Simulation summary

Calculations on MoTaTi (Cmcm, orthorhombic) with r²SCAN yield a formation enthalpy of -0.10 eV per atom. With r²SCAN, we obtain for Pd3AgS (Pma2) an electric field gradient (EFG) V<sub>zz</sub> at silver nuclei of 5.09 ×10²¹ V/m², an Ag quadrupolar asymmetry parameter η<sub>Q</sub> of 0.23, an electric field gradient (EFG) V<sub>zz</sub> at sulfur nuclei of 1.08 ×10²¹ V/m², a S quadrupolar asymmetry parameter η<sub>Q</sub> of 0.07, a magnitude of C<sub>Q</sub>(S) of 1.82 MHz and a S NQR frequency ν<sub>NQR</sub> (highest line) of 0.910 MHz. With r²SCAN, we obtain for AuRhSc<sub>2</sub> (P4/mmm, tetragonal) an average Bader charge of Sc of 1.62 e, an average Bader charge of Rh of -1.59 e and an average Bader charge of Au of -1.65 e. With r²SCAN, we obtain for SnAuV<sub>4</sub>C<sub>2</sub> (P-6m2, hexagonal) a ρλ figure of merit along the worst transport axis of 39.4 ×10⁻¹⁶ Ω m². With r²SCAN, we obtain for Zn<sub>4</sub>LaCa (F-43m, cubic) an unscreened intraband plasma energy of 4.28 eV, a lowest plasmon energy of 11.71 eV, a −ε<sub>1</sub>/ε<sub>2</sub> at 633 nm of 0.58, a fraction of incident sunlight absorbed by an opaque specimen of 29 %, a VLT (10 nm film) of 25 % and an average imaginary part of the interband relative permittivity (800–2500 nm) of 56. With r²SCAN, we obtain for YCoP (I41md) a ρλ figure of merit along the worst transport axis of 22.0 ×10⁻¹⁶ Ω m² and a spin polarization of the current of 31 %. Calculations on SnPd<sub>12</sub>La<sub>3</sub> (P4/mmm, tetragonal) with r²SCAN yield an atomic volume of 17.9 Å3/atom. With r2SCAN+rVV10, we obtain for SrLa5Te8 (I-4) a DOS at the Fermi level (SOC included) of 0.59 per eV per atom. Calculations on rock-salt LaO (Fm-3m) with r²SCAN yield a G-modulus of 65.9 GPa, an E-modulus of 170 GPa, a Poisson's ratio ν of 0.29, a theoretical density of 7.54 g/cc, a bulk modulus under hydrostatic loading of 135 GPa and a universal anisotropic index of 0.53. With r²SCAN, we obtain for Sn<sub>7</sub>Cu<sub>2</sub>Ba<sub>3</sub> (Cmmm, orthorhombic) a DOS at the Fermi level (SOC included) of 0.41 per eV per atom. Calculations on MoW<sub>5</sub>V<sub>4</sub> (P4/mmm, tetragonal) with r²SCAN yield an average atomic basin volume of vanadium from Bader analysis of 10.2 Å^3, an average atomic basin volume of tungsten from Bader analysis of 18.3 Å^3 and an average atomic basin volume of molybdenum from Bader analysis of 14.7 Å^3. Calculations on SiP (C2/m, monoclinic) with r2SCAN+rVV10 yield a hole density-of-states effective mass of 2.3 mₑ, an effective DOS N<sub>v</sub> (T = 300 K) of 8.5e+19 cm⁻³ and a splitting of the top two valence bands of 0.45 eV. With r2SCAN+rVV10 shifted to the HSE06 gap, we obtain for SnCs<sub>4</sub>SiSe<sub>6</sub> (Cm, monoclinic) a n<sub>b</sub>(589 nm) of 2.05, a real part of the refractive index at 589 nm with the electric field 18° off the a axis of 2.20 and a n at 589 nm along the indicatrix axis 51° from the crystallographic c axis of 2.22. As measured, Ga2MnS4 (C2/c) has a volume of 20.77 Å³/atom (diffraction). Calculations on alpha-Ga<sub>2</sub>MnS<sub>4</sub> with r²SCAN yield an atomic volume of 21.0 Å3/atom. Calculations on InBiK<sub>2</sub>S<sub>4</sub> (P2/m, monoclinic) with r2SCAN+rVV10 yield a splitting of the top two valence bands of 0.62 eV. With r²SCAN, we obtain for ScMg<sub>6</sub>S<sub>8</sub> (Fm-3m, cubic) an unscreened intraband plasma energy of 1.91 eV, a lowest plasmon energy of 18.51 eV, a fraction of incident sunlight absorbed by an opaque specimen of 81 %, a VLT (10 nm film) of 95 % and an average imaginary part of the interband relative permittivity (800–2500 nm) of 4.0. Calculations on C<sub>8</sub>H<sub>9</sub>N<sub>3</sub>O<sub>2</sub>S<sub>2</sub> (P-1, triclinic) with r2SCAN+rVV10 yield a B/G of 2.14, a compressional wave velocity of 3.76 km s⁻¹, a transverse acoustic velocity of 2.02 km s⁻¹, a Debye-averaged speed of sound of 2.25 km s⁻¹, a Debye temp. of 312 K and a minimum lattice contribution to the thermal conductivity of 0.94 W/m-K. With r2SCAN+U, we obtain for CrNpF6 (C2/m) an energy above the convex hull of 99 meV per atom and a theoretical density of 5.09 g/cc. With r²SCAN, we obtain for Au2Sn3 (C2/m) an Au 5d orbital occupancy per atom of 9.6, a gold 5d band centre (filled states only, Fermi level at zero) of -5.23 eV, a Sn 5s orbital occupancy per atom of 1.7, a tin 5s band centre (filled states only, Fermi level at zero) of -6.97 eV, a Sn 5p orbital occupancy per atom of 2.5 and a tin 5p band centre (filled states only, Fermi level at zero) of -3.34 eV. Calculations on NpRb<sub>2</sub>Cl<sub>4</sub>F<sub>2</sub> (C2/m, monoclinic) with r2SCAN+U yield an on-site magnetic moment m_Np of 2.52 μ_B. Calculations on Rb2BaSrCl6 (P21/c) with r2SCAN+rVV10 shifted to the HSE06 gap yield a refractive index n (λ → ∞) of 1.60, a clamped-ion dielectric permittivity ε(∞) of 2.56, an optical constant n at 589 nm of 1.62, a long-wavelength Δn of 0.006, a double refraction for 589 nm light of 0.006 and an Abbe coefficient of 47. Calculations on FeYBa<sub>2</sub>O<sub>5</sub> (Cmc2<sub>1</sub>, orthorhombic) with r2SCAN+U yield a bandgap pressure coefficient α<sub>P</sub> of -7.3 meV/GPa, a theoretical ∂E<sub>g</sub>/∂(ln V) of 0.53 eV, a d(log moment)/d(log volume) of 0.05 and a bulk modulus under hydrostatic loading of 71.8 GPa. Calculations on Mg3AuN (Pm-3m) with r²SCAN yield a Mg–N nearest-neighbor distance of 2.12 Å and a Mg–Au nearest-neighbor distance of 2.99 Å. Calculations on Hg4CdAs2I4 (P21) with r2SCAN+rVV10 yield an As 4p orbital occupancy per atom of 4.1, an I 5p orbital occupancy per atom of 5.6 and a DOS-weighted average of E − E<sub>VBM</sub> over occupied I 5p states of -1.26 eV.